## orthorhombic VMn3O8 in Pmmm, No. 47
MACE-MPA-0 (machine-learned potential) results
cell volume per atom: 10.1 Å³ per atom

## orthorhombic Ag7In5 in Imm2, No. 44, ε_[100] = +1.6%, uniaxial
PET-OMat-S (machine-learned potential) results
cell volume per atom: 20.5 Å³ per atom

## BaCaTi2O6 in Imm2
rigid-ion Morse (force field) results
remark: doubtful
cell volume per atom: 12.2 Å³ per atom

## rhombohedral AgFeO2 in R-3m, No. 166
PBEsol results
cell volume per atom: 10.8 Å³ per atom
expt.: volume = 12.39 Å³/atom (diffraction)

## monoclinic Ta2PtNiSi2 in P2_1/m, No. 11
PBEsol results
cell volume per atom: 14.0 Å³ per atom

## rhombohedral Mo2CoNiSi2 in R-3m, No. 166, biaxial ε_∥ = -1%, (0001) plane
PBEsol results
cell volume per atom: 14.1 Å³ per atom

## orthorhombic IrMoO5 in Amm2, No. 38, biaxial ε_∥ = +3.6%, (001) plane
PBEsol results
cell volume per atom: 13.6 Å³ per atom

## rhombohedral Ru4GeSi3 in R3, No. 146
MACE-MPA-0 (machine-learned potential) results
cell volume per atom: 13.6 Å³ per atom

## EuRu2GaAs in I4mm, -0.75% biaxial strain in the (001) plane
MACE-MPA-0 (machine-learned potential) results
cell volume per atom: 18.9 Å³ per atom

## monoclinic Nb4CN3 in Pm, No. 6, biaxial ε_∥ = -1.5%, (100) plane
PBE results
cell volume per atom: 11.9 Å³ per atom

## ε-Ag2V4O11 in C2/m, No. 12
SevenNet-0+D3(BJ) (machine-learned potential) results
cell volume per atom: 12.3 Å³ per atom
expt.: volume = 12.13 Å³/atom (diffraction)

## rutile TiO2
PET-OMat-S (machine-learned potential) results
cell volume per atom: 10.7 Å³ per atom
expt.: volume = 10.40 Å³/atom (diffraction)

## tetragonal KAlHf2O6 in P4/mmm, No. 123
PBEsol results
cell volume per atom: 13.0 Å³ per atom

## trigonal TiMo3C4 in P3m1, No. 156
PET-OMat-S (machine-learned potential) results
cell volume per atom: 12.1 Å³ per atom

## orthorhombic MgZnO2 in Cmmm, No. 65, biaxial ε_∥ = -0.8%, (001) plane
PET-OMAD-S (machine-learned potential) results
cell volume per atom: 12.3 Å³ per atom

## hexagonal SiGe in P-6m2, No. 187
GFN1-xTB (tight binding) results
cell volume per atom: 23.2 Å³ per atom

## Pd, pressurized to 20 GPa
PET-OMat-S (machine-learned potential) results
cell volume per atom: 13.9 Å³ per atom
expt.: Pd (Fm-3m) at ambient pressure: volume = 14.71 Å³/atom (diffraction)

## monoclinic In2Ga8As5Sb5 in Cm, No. 8, biaxial ε_∥ = +2%, (001) plane
PBEsol results
cell volume per atom: 27.3 Å³ per atom

## anatase-type SnO2 in I4_1/amd, No. 141
revPBE+D3(BJ) results
cell volume per atom: 13.9 Å³ per atom
expt.: SnO2 (P42/mnm): volume = 11.92 Å³/atom (diffraction)

## monoclinic InGa5N6 in Cm, No. 8, ε_[001] = +3%, uniaxial
GFN1-xTB (tight binding) results
cell volume per atom: 13.8 Å³ per atom

## trigonal GaIn2As2Sb in P3m1, No. 156
r2SCAN results
cell volume per atom: 28.8 Å³ per atom

## hexagonal NbMo2CrN4 in P-6m2, No. 187
MACE-MPA-0 (machine-learned potential) results
cell volume per atom: 9.9 Å³ per atom

## Bi2GaInO6 in P-6m2
PBE results
cell volume per atom: 15.1 Å³ per atom

## 21R-SiC in R3m, +1.5% biaxial strain in the (11-20) plane
LDA results
cell volume per atom: 10.5 Å³ per atom
expt.: unstrained SiC (P3m1): volume = 10.34 Å³/atom (diffraction)